We ran optB88-vdW on Cd2Zn3S3Se2 (space group No. 44) (+3% biaxial strain in the (010) plane) and found that its calculated Eg is 0.73 eV. When Ti5Cu3 (space group No. 229) is calculated with GGA-PBEsol (remark: without LO-TO splitting), the highest-frequency Γ mode without LO–TO splitting is 237 cm⁻¹. We ran GGA-PBEsol on pyrite-type zinc dioxide (remark: without LO-TO splitting) and found that its highest-frequency Γ mode without LO–TO splitting is 869 cm⁻¹. When Zn2SnSiSbAs3 (space group No. 1) is calculated with SevenNet-l3i5 (machine-learned potential), the bulk modulus is 53 GPa. We ran RPA@r2SCAN on HfPd2O6 (space group No. 162) and found that its enthalpy of formation is -1.45 eV/atom. When Si5C3Ge2 (space group No. 119) (-0.8% biaxial strain in the (001) plane) is calculated with r2SCAN meta-GGA (remark: without LO-TO splitting), the highest-frequency Γ mode without LO–TO splitting is 723 cm⁻¹. We ran MACE-MPA-0 (machine-learned potential) on AlScIn2N4 (space group No. 65) and found that its enthalpy of formation is -0.55 eV/atom. We ran r2SCAN meta-GGA on Au2In (space group No. 139) (remark: without LO-TO splitting) and found that its highest-frequency Γ mode without LO–TO splitting is 149 cm⁻¹. We ran GGA-PBEsol on 6H-carborundum (space group No. 186) and found that its mean atomic volume is 10.3 Å³/atom. Experimentally, it has a volume of 10.36 Å³/atom (6-layer polytype, diffraction). We ran GGA-PBEsol on In3GaBi4 (space group No. 215) (remark: doubtful: two programs disagree under PBEsol; metallic, and in good metals electrons carry most of the heat; the lattice part leaves out scattering by electrons, so may be too high) and found that its orientation-averaged phonon thermal conductivity at room temperature is 3.026 W m⁻¹ K⁻¹ and its isotropic average of the lattice thermal conductivity tensor at room temperature in the absence of isotopic disorder is 3.028 W m⁻¹ K⁻¹. We ran GGA-PBEsol on Cs2SCl4IBr (space group I4mm) (remark: without LO-TO splitting) and found that its highest-frequency Γ mode without LO–TO splitting is 326 cm⁻¹. When YIn2GaN4 (space group No. 111) is calculated with HSE06 hybrid DFT, the electron effective mass m* is 0.19 m₀. We ran TM on SrCuZnGa (space group R3m) and found that its electronic density of states near the Fermi level (within about 0.2 eV) is 0.582 states/eV per atom and its average band velocity magnitude at EF is 4.992 10⁵ m/s. We ran GGA-PBEsol on SrZnSn (space group No. 194) and found that its electronic density of states near the Fermi level (within about 0.2 eV) is 0.254 states/eV per atom, its shear modulus (VRH average) is 31.30 GPa, its isotropic Young's modulus in the Voigt–Reuss–Hill (VRH) scheme is 75.40 GPa, its elastic constant C11 is 109.9 GPa, its elastic constant C12 is 27.58 GPa and its elastic constant C13 is 24.92 GPa. When AuZnIn2 (space group No. 194) is calculated with r2SCAN+SOC, the mean atomic volume is 22.2 Å³/atom. When yuanjiangite (AuSn) is calculated with r2SCAN meta-GGA, the mean atomic volume is 23.0 Å³/atom. Experiment gives AuSn (P63/mmc) a volume of 22.35 Å³/atom (diffraction).